ZnSc2O4 in C2/m | r2SCANh | volume: 11.7 Å3/atom
Lu2Co12P7 in P-6 | r²SCAN | volume: 11.6 Å3/atom
Cu$_2$ZnSiTeS$_3$ in No. 8 | HSE | volume: 20.2 Å3/atom
Pb$_3$SnTe$_4$ in No. 123 | r2SCANh | volume: 34.1 Å3/atom
Sr$_3$MoO$_6$ in No. 148 | HSE | volume: 15.8 Å3/atom
MnFeB in C2/m | r²SCAN | volume: 9.4 Å3/atom
TbTiO$_3$F in No. 12 | HSEsol | volume: 13.4 Å3/atom
orthorhombic InS | HSE06+D3 | volume: 22.7 Å3/atom [lab value: volume 23.29 Å³/atom (diffraction)]